Computed values

Ni1 Sn3 Te4 in R3m by rev-vdW-DF2 => density 6.659 g/cm³, mean distance to the nearest neighbour 2.835 Å, lattice constant a 4.125 Å, lattice constant c 46.97 Å, mean distance from the Sn site to its 6 nearest neighbours 3.066 Å
As4 Cd1 Mg4 Zn1 in Pm by MACE-MPA-0 (machine-learned potential) => lowest optical phonon at the zone centre (negative if imaginary) 44.96 cm⁻¹
LiNbO3-type MgSiO₃, (0001)-plane biaxial strain: -1.2% by WC => mean electron mass 0.44 electron masses
ordered Ge₀.₅Si₂.₅C in Pmm2, (001)-plane biaxial strain: -0.5% by PBE => lattice constant a 3.471 Å, lattice constant b 3.474 Å, lattice constant c 10.02 Å, density 3.257 g/cm³, mean distance to the nearest neighbour 2.106 Å, shortest distance from Si to its first shell of neighbours 1.989 Å
ordered Hf₀.₂₅Ti₀.₇₅O₂ in C2/m, uniaxial strain ∥ [001]: -0.75% by PBE (remark: doubtful) => mean electron mass 0.96 electron masses
Pb3 S1 Se2 in P3̄m1 by CHGNet 0.3.0 (machine-learned potential) => volume 29 Å³ per atom
Ag1 Lu1 O12 V4 in P1̄ by PBEsol => energy of formation -2.4 eV per atom
antifluorite Na₂Se by PET-OMAD-S (machine-learned potential) => volume 26 Å³ per atom [experiment: volume = 26.31 Å³/atom (diffraction)]
Hg1 Mg1 O3 Sn1 in Pmm2, at p = 12 GPa by PBE+SOC => calculated band gap 0.0 eV
ordered InP₀.₅As₀.₅ in Pmn2₁, under +1.5% shear between [010] and [001] by r2SCAN => mean distance to the nearest neighbour 2.579 Å, shortest distance from In to its first shell of neighbours 2.555 Å, longest distance from In to its first shell of neighbours 2.643 Å
ordered AgCl₀.₇₅Br₀.₂₅ in P4/mmm by SevenNet-0 (machine-learned potential) => volume 21 Å³ per atom
B1 In1 N1 P1 in P3m1 by r2SCAN => elastic constant C44 52.54 GPa, Poisson's ratio (Hill average) 0.256, longitudinal speed of sound in a polycrystal 6.928 km/s, transverse speed of sound in a polycrystal 3.970 km/s, elastic Debye temperature 546.3 K